DFT results

At the PBE level, monoclinic PdNiGeSi [P21/m, monoclinic] (biaxial ε_∥ = +1.5%, (001) plane) shows a unit-cell parameter a of 5.570 Å, a unit cell dimension b of 3.501 Å, a lattice parameter c of 6.008 Å, a volumetric mass density of 7.535 g/cm³, a mean nearest-neighbor separation of 2.394 Å and a shortest center-to-vertex distance in the Pd coordination polyhedron of 2.462 Å. According to PBE, CuAl2-type CrSb2 (ferromagnetic (001) planes stacked antiferromagnetically) has a D(E) averaged from about 0.4 eV below to about 0.4 eV above E_F of 0.906 states/eV per atom, a highest spin moment of any atom of 2.762 Bohr magnetons and a ΔE vs. ferromagnetic start of 176.8 meV per Cr atom. Experimentally, CrSb2 (marcasite/loellingite type, Pnnm) has an ordered moment of 1.94 μB (for Cr, 4 K, neutron diffraction). According to GFN1-xTB (tight binding), anatase TiO2 [I41/amd, tetragonal] (biaxial ε_∥ = -3%, (100) plane) (remark: doubtful) has an electron band mass of 1.07 m_e. Experiment gives unstrained TiO2 (anatase, I41/amd) an electron mass of 1 m_e (approximate). According to PBE, orthorhombic W2TiVO8 [Pmmm, orthorhombic] (+1.8% [010]/[001] shear strain) has a mean nearest-neighbor separation of 1.981 Å, a shortest center-to-vertex distance in the V coordination polyhedron of 1.987 Å and a distance from vanadium to the furthest atom in its first coordination sphere of 1.994 Å. At the revTPSS level, L10 AuAg [P4/mmm] (+0.5% biaxial strain in the (100) plane) shows a D(E) averaged from about 0.2 eV below to about 0.2 eV above E_F of 0.247 states/eV per atom and an average electron speed at the Fermi level of 11.54 10⁵ m/s. According to LDA, rhombohedral MoCoAl10 [R-3, rhombohedral] (biaxial ε_∥ = +0.8%, (0001) plane) has a volume of 14.5 Å³/atom. At the r2SCAN level, PbSi4C5 [I-4m2] (remark: doubtful) shows a directional harmonic mean hole mass ⟨1/m_h*⟩⁻¹ of 0.555 m_e. According to MACE-MPA-0 (machine-learned potential), rhombohedral MgCu2O4 [R3m, rhombohedral] has a total-energy difference E − E_I41/a of 60.34 meV atom⁻¹. According to PBEsol, a free-standing 2D crystal of SnS2 has a calculated energy band gap of 1.50 eV. At the HSE06 level, a sheet of Zr2P2ClBr (+2% biaxial strain in its plane) (remark: doubtful: the step to a band edge, which was taken from another method's bands, may not hold here) shows an ionization potential (IP) of 4.64 eV. According to PBEsol, triclinic ordered Mg0.5Zn0.5S0.75Se0.25 [P1, triclinic] (ordered, space group Cm, 50% unlike pairs) has a volume of 22.2 Å³/atom. At the RPBE level, face-centered cubic Cu shows a bulk modulus B_0 of 124 GPa. Measurements on it find a bulk modulus of 137 GPa.